Within LDA, KMo3S3 [P63/m] is found to have a unit-cell parameter a of 8.510 Å, a lattice constant c of 4.363 Å, a calculated density of 5.136 g/cm^3, a mean distance to the closest neighbouring atom of 2.560 Å and a shortest nearest-neighbor distance of 2.442 Å. As measured, KMo3S3 (P63/m) has a = 8.82, c = 4.44 Å.
The (101) surface plane of CuAl2-type NiTa2 (7.7 Å film) was studied in r2SCAN, where its density of states within about 0.2 eV of the Fermi energy equals 1.109 states/eV per atom.
Within LDA, a neutral C-on-N antisite in Nb3CN2 [R32] (24-atom cell) is found to have an average displacement of first-nearest-neighbor atoms away from the defect site of -0.001 Å and a largest host-atom relaxation distance of 0.011 Å.
The (110) surface plane of bcc Fe (8.0 Å film) was studied in PBEsol, where its total magnetic moment per atom equals 2.44 μB/atom.
The (001) surface plane of orthorhombic O5Sc2Sn [Cmcm] (5.2 Å film) was studied in PBEsol, where its surface energy σ equals 1.49 J/m2.
orthorhombic CoNiPt2 [Pmmm] was studied in PBEsol, where its unit-cell parameter a equals 2.667 Å, its lattice constant b equals 3.616 Å, its lattice constant c equals 5.338 Å, its calculated density equals 16.38 g/cm^3, its mean distance to the closest neighbouring atom equals 2.612 Å and its shortest nearest-neighbor distance equals 2.612 Å.
Within LDA, a neutral Te-on-Pt antisite (next to 2 S and 4 Se) in Pt3TeSSe4 [Cm] (27-atom cell) is found to have a density of states within about 0.4 eV of the Fermi energy of 0.287 states/eV per atom.
A Sn-for-In substitution in rhombohedral BInP2 [R3m] (1 in 7) was studied in LDA, where its density of states within about 0.4 eV of the Fermi energy equals 0.177 states/eV per atom.
Within PBE, a Se-for-P substitution in hexagonal Na3P (1 in 6) (remark: doubtful) is found to have a net magnetic moment of the simulation cell (spin only) of 0.110 μB and a largest atomic spin magnetic moment of 0.003 μB.
Na3N [P6/mmm] was studied in AM05 (remark: doubtful), where its density of states within about 0.2 eV of the Fermi energy equals 0.104 states/eV per atom.
Within HSEsol, rock-salt MgS [Fm-3m] is found to have a theoretical band gap Eg of 3.76 eV.
Within PBE, trigonal AlIn3N4 [P3m1] is found to have a theoretical max. energy gap near EF of 0.207 eV and a theoretical highest occupied to lowest unoccupied eigenvalue gap of 0.207 eV.
The (11-20) surface plane of rhombohedral AlGaO3 [R-3] (9.9 Å film) was studied in HSE06@PBE, where its ionization potential equals 8.41 eV.
A neutral vacancy on the As sublattice in cubic As3Ga4Sb [P-43m] (32-atom cell, from the pure elements) was studied in PBE+D3(BJ) (remark: doubtful: it includes the strain energy of another functional's geometry), where its E_f equals 2.49 eV.
The (110) surface plane of sphalerite-type CdTe (6.8 Å film) was studied in LDA, where its ionization potential equals 5.39 eV. In experiments on it, the ionisation energy is 5.8 eV ((110) face).
tetragonal C2GeSi [P4/mmm] was studied in GFN1-xTB (tight binding), where its incompressibility equals 205 GPa.
Within SevenNet-0 (machine-learned potential), a Zn-for-In substitution in trigonal As2Ga2InP [P3m1] (1 in 4) is found to have an energy of substitution of -0.19 eV.
Within WC, the (111) surface plane of cubic GeMn3 [Pm-3m] (4.1 Å film) is found to have a work function Φ of 4.65 eV.
A neutral vacancy on the Y sublattice in orthorhombic NiO3Y (40-atom cell) was studied in PBE, where its net magnetic moment of the simulation cell (spin only) equals 5 μB and its largest atomic spin magnetic moment equals 0.578 μB.
A Cu-for-Ni substitution (next to 4 Mn and 8 Ni) in tetragonal Mn2Ni5Pt [P4/mmm] (20% Cu) was studied in r2SCAN, where its unit-cell parameter a equals 3.678 Å, its lattice constant c equals 7.109 Å, its average distance from the dopant site to its 12 nearest neighbors equals 2.544 Å and its lattice volume change on a per-atom basis equals 1.049 %.
cubic BrI15Li16 [Im-3m] was studied in PBEsol, where its unit-cell parameter a equals 11.78 Å.
The (11-20) surface plane of rhombohedral HgSeTeZn [R3m] (4.3 Å film) was studied in r2SCAN, where its electron affinity (EA) equals 3.55 eV.
Within PBE, a S-for-F substitution (next to 3 Ca, 6 F and 1 Pb) in orthorhombic Ca3F8Pb [Cmmm] (1 in 16) is found to have a unit-cell parameter a of 8.314 Å, a lattice constant b of 11.60 Å, a lattice constant c of 3.979 Å, an average distance from the dopant site to its 10 nearest neighbors of 2.910 Å and a lattice volume change on a per-atom basis of 6.619 %.
Within LDA, the (11-20) surface plane of trigonal Al3InN4 [P3m1] (4.8 Å film) is found to have an electron affinity (EA) of 4.39 eV.
Within WC, a (10-10)-oriented film of CoRe3 (about 9 Å thick) is found to have a work function Φ of 4.55 eV.
A two-dimensional structure of trigonal GaInSe2 [P-3m1] (2 layers) was studied in LDA, where its electron affinity (EA) equals 4.60 eV.
Within revPBE, the (110) surface plane of fcc Ag (4.2 Å film) (remark: doubtful) is found to have a density of states within about 0.2 eV of the Fermi energy of 0.309 states/eV per atom.
Within PBEsol, a two-dimensional structure of S8VWZr2 (remark: not the ground state; doubtful) is found to have a largest atomic spin magnetic moment of 0.949 μB.
The (110) surface plane of B2 CoFe [Pm-3m] (11.9 Å film) was studied in LDA (remark: doubtful: it includes the strain energy of another functional's geometry), where its surface energy σ equals 3.04 J/m2.
A vanadium-for-W substitution in trigonal S2Se2SnW [P3m1] (1 in 4) was studied in PET-OMAD-S (machine-learned potential) (remark: doubtful: it includes the strain energy of another functional's geometry), where its energy of substitution equals -0.54 eV.
Within PET-MAD-S 1.6 (machine-learned potential), Sr substituting for Ba in BaAlSi [P-6m2] (1 in 8) is found to have an energy of substitution of 0.06 eV.
Within r2SCAN, a neutral Ga vacancy in In3GaSe3S [P3m1] (32-atom cell, from the pure elements) (remark: doubtful: it includes the strain energy of another functional's geometry) is found to have an E_f of 2.47 eV.